{"compound": "monoclinic Ba5Sr2Ca5", "space_group": "C2/m, no. 12", "system": "neutral Ca_Ba (next to 2 Ba, 8 Ca and 4 Sr), 36-atom supercell, elemental reference states", "method": "r²SCAN", "E_f [eV]": 0.14}
{"compound": "tetragonal Ba4Na4Se3SF4", "space_group": "I4mm, no. 107", "method": "HSE", "ΔH_f [eV per atom]": -2.51}
{"compound": "beta-MoB2", "space_group": "R-3m, no. 166", "system": "Re_Mo, 1 out of 8", "method": "GGA-PBEsol", "DOS near E_F (about ±0.4 eV) [states/eV per atom]": 0.273}
{"compound": "trigonal ZrNbMn4", "space_group": "P-3m1, no. 164", "method": "MACE-MPA-0 (machine-learned potential)", "bulk elastic modulus [GPa]": 164}
{"compound": "monoclinic SrLa2InN", "space_group": "P2/m, no. 10", "system": "Al_In, 1 out of 6", "method": "GGA-PBEsol", "substitutional energy [eV]": 0.75}
{"compound": "monoclinic IrPt4Pd3", "space_group": "C2/m, no. 12", "system": "Zn_Pd (next to 4 Pd and 8 Pt), 1 out of 12", "method": "HISS", "DOS near E_F (about ±0.4 eV) [states/eV per atom]": 0.830}
{"compound": "orthorhombic TiPtSi", "space_group": "Pnma, no. 62", "system": "Mn_Pt, 1 out of 8", "method": "r²SCANh", "remark": "doubtful", "calculated ε(lowest unoccupied) − ε(highest occupied) [eV]": 0.113}
{"compound": "orthorhombic MoNi5", "space_group": "Cmmm, no. 65", "system": "(100) surface, d_slab = 7.1 Å", "method": "SCAN+rVV10", "vacuum work function [eV]": 4.88}
{"compound": "ordered HfS1.5Se0.5", "system": "Te_Se in a sheet, 1 out of 6", "method": "GGA-PBEsol", "ionization potential (IP) [eV]": 5.86}
{"compound": "L12 TaCo3", "space_group": "Pm-3m", "system": "Sb substituting for Co, 1 in 24", "method": "r²SCAN", "remark": "doubtful", "substitutional energy [eV]": 0.87}
{"compound": "TaPd", "space_group": "P4/nmm", "system": "As substituting for Ta, 1 in 16", "method": "optB86b-vdW", "remark": "doubtful: it includes the strain energy of another functional's geometry", "substitutional energy [eV]": 0.44}
{"compound": "MoPd6Zn", "space_group": "P4/mmm", "system": "neutral Zn vacancy, 32-atom cell, from the pure elements", "method": "HSE", "remark": "doubtful: it includes the strain energy of another functional's geometry", "E_f [eV]": 2.71}
{"compound": "monoclinic La2YAg", "space_group": "C2/m, no. 12", "system": "neutral Ag_i, supercell of 32 atoms", "method": "GGA-PBEsol", "DOS near E_F (about ±0.4 eV) [states/eV per atom]": 1.099}
{"compound": "tetragonal Ca2Mg3Y", "space_group": "P4/mmm, no. 123", "system": "Cd_Mg (14-fold site), 1 out of 12", "method": "GGA-PBEsol", "substitutional energy [eV]": -0.57}
{"compound": "tetragonal LaRhCoAs2", "space_group": "P4/nmm, no. 129", "system": "Ga_As (5-fold site), doped with 25% gallium", "method": "PBEsol+DMFT", "long-time d-shell moment in the paramagnet (maximum over sites) [μB]": 0.167, "largest instantaneous d-shell magnetic moment [μB]": 1.394}
{"compound": "tetragonal YPdZnGe2", "space_group": "I-4m2, no. 119", "method": "r²SCAN", "DOS near E_F (about ±0.4 eV) [states/eV per atom]": 0.207}
{"compound": "Ruddlesden-Popper Ba2ZrO4", "space_group": "I4/mmm, no. 139", "method": "GGA-PBEsol", "a-axis lattice constant [Å]": 4.172, "unit-cell parameter c [Å]": 13.32, "experiment": "a = 4.205, c = 13.587 Å (diffraction)"}
{"compound": "trigonal ZrSn4S7Se3", "space_group": "P3m1, no. 156", "method": "r²SCAN+D3(BJ)", "calculated largest gap near E_F [eV]": 0.889, "calculated ε(lowest unoccupied) − ε(highest occupied) [eV]": 0.889}
{"compound": "YCuSTe", "space_group": "P21/c", "system": "(100) surface, 12.4 Å film", "method": "r²SCAN+rVV10", "ionization potential (IP) [eV]": 4.38}
{"compound": "rhombohedral Ta4Mo3", "space_group": "R-3m, no. 166", "system": "(0001) surface, d_slab = 19.6 Å", "method": "GGA-PBEsol", "surface formation energy [J/m²]": 3.07}
{"compound": "trigonal NaMgCuF6", "space_group": "P312, no. 149", "system": "neutral H_i, 27-atom supercell, elemental reference states", "method": "HSE", "remark": "doubtful: it includes the strain energy of another functional's geometry", "E_f [eV]": -1.46}
{"compound": "rock-salt MnN", "system": "Ag_Mn, 1 out of 16", "method": "MACE-MPA-0 (machine-learned potential)", "remark": "not the ground state", "substitutional energy [eV]": 3.40}
{"compound": "rhombohedral ordered Mg0.4Zn0.6Se0.8Te0.2", "space_group": "R3m, no. 160", "method": "SevenNet-l3i5 (machine-learned potential)", "elastic constant C44 [GPa]": 14.81, "Poisson's ratio (Voigt–Reuss–Hill average)": 0.331, "longitudinal sound velocity v_l (polycrystalline) [km s⁻¹]": 4.014, "v_t (polycrystal) [km s⁻¹]": 2.016, "Debye temperature from elastic constants [K]": 226.6}
{"compound": "WSn3S5Se3", "space_group": "Cm", "system": "neutral W interstitial, 24-atom cell", "method": "r²SCAN", "DOS near E_F (about ±0.4 eV) [states/eV per atom]": 0.303}
{"compound": "tetragonal SrMgRh2Ge2", "space_group": "P4mm, no. 99", "system": "Sn_Ge (site 1 of 2), 1 out of 8", "method": "GGA-PBEsol", "DOS near E_F (about ±0.4 eV) [states/eV per atom]": 0.408}
{"compound": "Ba2GaAl", "space_group": "R3m", "method": "optB88-vdW", "DOS near E_F (about ±0.4 eV) [states/eV per atom]": 0.844}
{"compound": "Au4Ag5InSn2", "space_group": "P3m1", "system": "Ga substituting for Sn (site 1 of 2), 1 in 8", "method": "WC", "DOS near E_F (about ±0.4 eV) [states/eV per atom]": 0.296}
{"compound": "Pb2TiSnO6", "space_group": "P4/mmm", "method": "r²SCAN", "calculated VBM–CBM gap [eV]": 2.81}
{"compound": "tetragonal TiCuSn4", "space_group": "P4/mcc, no. 124", "method": "optPBE-vdW", "remark": "doubtful: it includes the strain energy of another functional's geometry", "ΔH_f [eV per atom]": 0.00}
{"compound": "ScBi2SbSe6", "space_group": "Cm", "method": "PET-MAD-S 1.6+D3(BJ) (machine-learned potential)", "ΔH_f [eV per atom]": -0.77}
{"compound": "tetragonal YSc2ZrSb2", "space_group": "I4mm, no. 107", "system": "neutral V_Sb (next to 4 Sc, 4 Y and 1 Zr), 30-atom supercell, elemental reference states", "method": "SCAN", "remark": "doubtful: it includes the strain energy of another functional's geometry", "E_f [eV]": 4.22}
{"compound": "orthorhombic ordered Al0.25In0.75P", "space_group": "Cmce, no. 64", "method": "r²SCAN", "volumetric mass density [g/cm³]": 5.143, "mean distance to the closest neighbouring atom [Å]": 2.599, "a-axis lattice constant [Å]": 7.575, "cell parameter along the b axis [Å]": 13.09, "unit-cell parameter c [Å]": 6.452, "average distance d_avg from Al to the 6 nearest atoms [Å]": 2.621}